We ran r²SCAN on neutral V_Rb in Rb₂OsF₂Cl₄ (space group C2/m) (36-atom supercell, referenced to the pure elements) and found that its energy of formation is 4.10 eV. When the (11-20) face of Co₆Pd (space group R-3m) (5.0 Å thick layer) is calculated with GGA-PBEsol, the surface energy per unit area is 2.50 J/m². We ran LDA on neutral V_N (next to 3 Ge and 1 Hf) in HfGe₅N₈ (space group R-3m) (28-atom supercell, referenced to the pure elements) (remark: doubtful: it includes the strain energy of another functional's geometry) and found that its energy of formation is 1.91 eV. We ran r²SCAN+D3(BJ) on neutral Rh_Au (site 2 of 2) in YRhAu₂ (space group I-4m2) (32-atom supercell, referenced to the pure elements) (remark: doubtful: it includes the strain energy of another functional's geometry) and found that its energy of formation is 0.86 eV. We ran LDA on In_Sn (site 2 of 4) in Pb₂Sn₄Se₅Te (space group P3m1) (sublattice concentration 1/12) (remark: doubtful: the moment doesn't fit the electron count, so bands are partly filled on this k-mesh) and found that its total spin moment ms of the cell is 0.556 μ_B and its maximum local spin moment is 0.090 μ_B. We ran PBEsol+DMFT on C_N (6-fold site) in Mg₃MnN₃ (space group Cmcm) (sublattice concentration 1/12) and found that its max. long-lived d moment (PM state) is 2.161 μ_B and its largest instantaneous d-electron local moment is 2.581 μ_B. We ran r²SCAN on La₄AgAu₃Si₄ (space group Imm2) and found that its formation enthalpy is -0.86 eV atom⁻¹. We ran r²SCAN on a neutral Pd interstitial in CaSc2Pd2 (space group P4/mbm) (30-atom cell, from the pure elements) and found that its energy of formation is -0.93 eV. We ran r²SCANh on Na₆Ag₆Mn₆Te₁₁S (space group P31m) (remark: not the ground state) and found that its calculated widest band gap in the vicinity of the Fermi level is 1.337 eV, its calculated E_gap (HOMO-LUMO) is 1.337 eV and its maximum local spin moment is 4.625 μ_B. We ran PET-OMat-S (machine-learned potential) on the (11-20) face of CoWP₂ (space group P6₃/mmc) (6.5 Å thick layer) and found that its surface energy per unit area is 1.94 J/m². We ran r²SCAN-L on Br_S (site 1 of 7) in ordered InSe₀.₁₂₅S₀.₈₇₅ (space group Pm) (sublattice concentration 1/14) (remark: doubtful: it includes the strain energy of another functional's geometry) and found that its substitution energy is 0.83 eV. When Rh3In (space group I4/mmm) is calculated with AM05+SOC, the density of states N(E) averaged over approximately EF ± 0.4 eV is 1.058 states/eV per atom. We ran r²SCAN on the (010) face of ordered Sn₀.₂₅Si₀.₂₅Ge₀.₅ (space group Imm2) (slab thickness 13.6 Å, H-passivated) and found that its E_surf with the bulk solid and H₂ molecules as reference states is 0.371 J/m². When Zn_Al in Ca₂Al₂Se₅ (space group P-3m1) (sublattice concentration 1/8) is calculated with r²SCAN+D3(BJ) (remark: doubtful: the moment doesn't fit the electron count, so bands are partly filled on this k-mesh), the total spin moment ms of the cell is 0.556 μ_B and the maximum local spin moment is 0.131 μ_B. We ran LDA on a neutral Ga-on-Mg antisite in MgGa5 (space group R32) (24-atom cell) and found that its density of states N(E) averaged over approximately EF ± 0.4 eV is 0.362 states/eV per atom. When SrAg₈Ga₄ (space group P-1) is calculated with OFR2, the density of states N(E) averaged over approximately EF ± 0.4 eV is 0.303 states/eV per atom. When the (10-10) face of GdLa₂O₃ (space group P-3m1) (9.2 Å thick layer) is calculated with HSE06, the calculated VBM–CBM gap is 0.00 eV. When a sheet of sodium zirconium chloride (space group R-3) (thickness of 3 layers) is calculated with rVV10, the cleavage energy Ecl is 0.21 J/m². We ran PET-MAD-S 1.6 (machine-learned potential) on MgHg₄SeTe₄ (space group Imm2) (remark: without LO-TO splitting) and found that its highest phonon wavenumber at q = 0 (without LO–TO splitting) is 263 1/cm. We ran WC on chalcopyrite CuBSe2 (space group I-42d) and found that its calculated widest band gap in the vicinity of the Fermi level is 1.703 eV and its calculated E_gap (HOMO-LUMO) is 1.703 eV. We ran GGA-PBEsol on Ni_Li in Li₂CuAsS₄ (space group I-42m) (sublattice concentration 1/8) and found that its substitution energy is 1.84 eV. When the (101) face of Y₅PtAu₄ (space group P4/mmm) (10.4 Å thick layer) is calculated with r²SCAN, the density of states N(E) averaged over approximately EF ± 0.2 eV is 0.614 states/eV per atom. We ran r²SCAN on La_Ba in Ba₂OsHO₆ (space group Cm) (sublattice concentration 1/10) (remark: not the ground state) and found that its total spin moment ms of the cell is 6 μ_B and its maximum local spin moment is 0.656 μ_B. When P_O (next to 2 Sc and 2 Y) in YSc₂O₄ (space group Cmcm) (sublattice concentration 1/24) is calculated with HSE06, the substitution energy is 5.17 eV. When a sheet of Mo₂S₂SeTe (space group Pm) (1-layer) is calculated with r²SCAN (remark: doubtful), the electron affinity χ is 3.78 eV. We ran r²SCAN-L on C_O (site 1 of 2) in trirutile magnesium ditantalate (sublattice concentration 1/24) and found that its total spin moment ms of the cell is 2 μ_B and its maximum local spin moment is 0.736 μ_B. We ran r²SCAN+SOC on the (110) face of Zr₃Au (space group P4/mmm) (9.0 Å thick layer) and found that its work function is 3.85 eV. When YNiCuZn (space group R3m) is calculated with HSE06 (remark: doubtful: it includes the strain energy of another functional's geometry), the formation enthalpy is -0.31 eV atom⁻¹. We ran r²SCAN on La₇Bi₃N₂ (space group I4/mmm) and found that its lattice parameter along the a axis is 5.068 Å and its c-axis length is 27.09 Å. Measurements on bulk Cr2N (P-31m) find a band gap of 0 eV (metallic, no gap). We ran LDA on the (10-10) face of hexagonal chromium heminitride (8.2 Å thick layer) and found that its calculated VBM–CBM gap is 0.00 eV. When Cs₂RhF₄Cl₂ (space group I4/mmm) is calculated with GGA-PBEsol, the net magnetization is 0.11 μ_B/atom. Experiment gives K3Ag3As2 (R-3m) a volume of 27.64 Å³/atom (diffraction). When K3Ag3As2 (space group R-3m) is calculated with LAK, the average volume per atom is 29.1 A^3/atom.